First-principles data

calcite CaCO₃ by an optimally tuned hybrid (PBE-based) -> calculated excess of the least direct gap over the band gap, by the optimally tuned hybrid 0.24 eV, tuned share of exact exchange at short range 36.3 %, spread of the Wannier function that it's tuned on 1.62 Å²
CuCr2O4 in I41/amd by r²SCAN+U -> volume 10 Å³ per atom; vs observed: volume = 10.10 Å³/atom (293 K, diffraction)